{"formula": "TcYSi", "sg": "#129", "xc": "r²SCAN", "atomic volume [Å3/atom]": 19}
{"formula": "InLuS2", "sg": "#166", "xc": "optB86b-vdW", "atomic volume [Å3/atom]": 24}
{"formula": "OsRhO4", "sg": "#65", "xc": "r²SCAN", "atomic volume [Å3/atom]": 11}
{"formula": "foordite (tin niobate)", "xc": "r²SCAN", "atomic volume [Å3/atom]": 13, "experiment": "volume = 12.87 Å³/atom (diffraction)"}
{"formula": "Sn3Pt2PdLa3", "sg": "#189", "xc": "r²SCAN", "atomic volume [Å3/atom]": 24}
{"formula": "K2Ba2Pt", "sg": "P63/mmc", "xc": "r²SCAN", "atomic volume [Å3/atom]": 56}
{"formula": "Au5Li", "sg": "#65", "xc": "r²SCAN", "atomic volume [Å3/atom]": 17}
{"formula": "BaSb2O6", "sg": "P-31m", "xc": "r2SCAN+rVV10", "atomic volume [Å3/atom]": 16, "experiment": "volume = 15.59 Å³/atom (294 K, diffraction)"}
{"formula": "K4Ge3Te6", "sg": "#5", "xc": "r²SCAN", "atomic volume [Å3/atom]": 36}
{"formula": "AlB2-type Ni2Th", "xc": "r²SCAN", "atomic volume [Å3/atom]": 18, "experiment": "volume = 17.34 Å³/atom (diffraction)"}
{"formula": "TaSeS", "sg": "P63mc", "xc": "r²SCAN", "atomic volume [Å3/atom]": 22}
{"formula": "lead difluoride", "sg": "#186", "xc": "r²SCAN", "atomic volume [Å3/atom]": 17, "experiment": "PbF2 (Fm-3m): volume = 17.46 Å³/atom (diffraction)"}